1. lead lutetium tantalate [R3, rhombohedral]: PBE computed minimum direct energy gap 3.01 eV
2. RuTiMn2O6 [P-1, triclinic]: r2SCAN+U max. atomic moment 4.06 μB, net magnetization 0.86 T, absolute DOS spin polarization at E_F 100 %, energy advantage of parallel spin alignment over the best alternative arrangement 7.5 meV per magnetic atom
3. silver fluoroborate [I41/a, tetragonal]: PBE net spin moment 0.0 μB/atom
4. BiBaF6 [P-1, triclinic]: r2SCAN+rVV10 density 6.56 g/cc, energy relative to competing phases 41 meV per atom, atomization energy per atom 4.32 eV per atom
5. TlNaF2 [Pbcm, orthorhombic]: r2SCAN computed bandgap 4.1 eV
6. Be2Sr2LiN3 [C2/c, monoclinic]: PBE density 3.65 g/cc, energy relative to competing phases 47 meV per atom, atomization energy per atom 4.30 eV per atom
7. NaLiZnSi [F-43m]: r2SCAN ΔE_f -0.1 eV per atom
8. CrWCl6 [R3]: r2SCAN+U atomic volume 23 Å³/atom
9. BiSbS3 [Pnma]: r2SCAN+rVV10 density 5.72 g/cc, energy relative to competing phases 2 meV per atom, atomization energy per atom 3.30 eV per atom
10. InPd2Dy [Fm-3m, cubic]: PBE density 10.37 g/cc, energy relative to competing phases -20 meV per atom, N(E_F) 0.52 per eV per atom
11. Li3NiCoO5 [P-1]: r2SCAN+U atomic volume 8 Å³/atom
12. Mn2V5O8 [C2]: r2SCAN+U net spin moment 0.0 μB/atom
13. TiTlCl3 [C2/c, monoclinic]: r2SCAN+U+rVV10 density 4.68 g/cc, energy relative to competing phases -12 meV per atom
14. Pb2K2O3 [I213, cubic]: PBE density 5.59 g/cc, energy relative to competing phases -44 meV per atom, atomization energy per atom 3.68 eV per atom [lab value: density = 5.98 g/cm³ (cubic)]
15. tungsten trifluoride [P63/mcm, hexagonal], spin-restricted: r2SCAN+rVV10 ΔE_f -1.8 eV per atom
16. PaCI [C2/m, monoclinic]: r2SCAN+rVV10 computed bandgap 0.0 eV
17. Mn3CrB2 [Fmm2, orthorhombic]: r2SCAN ΔE_f -0.2 eV per atom
18. BaCd2Sb2 [P-3m1]: HSEsol computed minimum direct energy gap 0.54 eV, density 6.40 g/cc, energy relative to competing phases -64 meV per atom
19. NiKI4 [P-1, triclinic]: PBE ΔE_f -0.5 eV per atom
20. Tl2Ti4O9 [C2/m]: r2SCAN density 5.88 g/cc, energy relative to competing phases 1 meV per atom, atomization energy per atom 6.07 eV per atom
21. manganese(II) telluride [P4222, tetragonal]: r2SCAN+rVV10 atomic volume 30 Å³/atom [lab value: MnTe (P63/mmc): volume = 25.70 Å³/atom (300 K, diffraction)]
22. RbHgI3 [R-3]: r2SCAN net spin moment 0.0 μB/atom
23. Cr2Na3H9 [P-3m1, trigonal]: r2SCAN density 2.07 g/cc, energy relative to competing phases 3 meV per atom, atomization energy per atom 2.42 eV per atom
24. WMnCuO6 [P21, monoclinic]: r2SCAN max. atomic moment 2.42 μB, net magnetization 0.00 T, energy advantage of parallel spin alignment over the best alternative arrangement -29.7 meV per magnetic atom
25. Ag3TeO3 [R-3]: HSE06 computed minimum direct energy gap 3.39 eV
26. cesium orthoborate [P63/m, hexagonal]: r2SCAN ion-clamped dielectric constant (r²SCAN) 2.93
27. Ni2AlO2(BO3) [Pbam]: HSE06 spin-alignment-induced bandgap narrowing in HSE06 0.46 eV, HSE06 band gap in the ferromagnetic state 4.35 eV
28. Rb3SbS4 [I-43m]: HSE06 computed bandgap 3.4 eV
29. Ni3ZnMg2O6 [Pmmm, orthorhombic]: r2SCAN ΔE_f -1.8 eV per atom
30. Ni2Sc3Si4 [P-62m, hexagonal]: PBE net spin moment 0.0 μB/atom
31. double perovskite PtMgLa2O6: r2SCAN+rVV10 density 7.98 g/cc, energy relative to competing phases -75 meV per atom, atomization energy per atom 6.16 eV per atom
32. tungsten diboride [Imma, orthorhombic]: PBE atomic volume 9 Å³/atom [lab value: WB2 (P6/mmm): volume = 8.03 Å³/atom (diffraction)]